First-principles data

tetragonal BaCu2Si2N (I4/mmm) / GGA-PBEsol / volume 16.2 Å³/atom
orthorhombic LaYCu2In6 (Amm2) / HSE / volume 23.4 Å³/atom
AcHgO6I (P312), -1.5% biaxial strain in the (0001) plane / r²SCAN+D3(BJ) / volume 15.4 Å³/atom
SrCu2 (Fd-3m) / GGA-PBEsol / volume 18.5 Å³/atom
rhombohedral PbBi2S4 (R-3m) / r²SCAN+rVV10 / volume 26.1 Å³/atom; vs experiment: PbBi2S4 (Pnma): volume = 25.03 Å³/atom (diffraction)
tetragonal YZn3Ga4 (P4/mmm) / r²SCAN+SOC / volume 17.9 Å³/atom
rhombohedral VPbO2 (R-3m), uniaxial strain ε = +1% along [11-20] / BEEF-vdW / volume 15.1 Å³/atom
tetragonal Ti2MoAu (P4/mmm) / HSE / volume 16.2 Å³/atom
cubic SrLaNi4 (F-43m) / PET-OMat-S (machine-learned potential) / volume 16.7 Å³/atom
cubic HfRh3B (Pm-3m) / HSE / volume 13.6 Å³/atom
rhombohedral Cd3MgS3Te (R3m) / r²SCAN+rVV10 / volume 26.6 Å³/atom
B5N3PAs (Imm2), +4.5% biaxial strain in the (100) plane / PET-OMAD-S (machine-learned potential) / volume 8.8 Å³/atom
BaHfSb2 (R-3m) / revTPSS / volume 31.4 Å³/atom
tetragonal AlB2P2As (I-4m2), ε_biax = +1% in the (001) plane / SevenNet-l3i5 (machine-learned potential) / volume 14.9 Å³/atom
tetragonal CaLu2Au3 (P4/mmm) / PET-MAD-S 1.6 (machine-learned potential) / volume 22.2 Å³/atom
trigonal ordered Mg0.5Zn0.5O (P3m1) / PET-MAD-S 1.6 (machine-learned potential) / volume 11.8 Å³/atom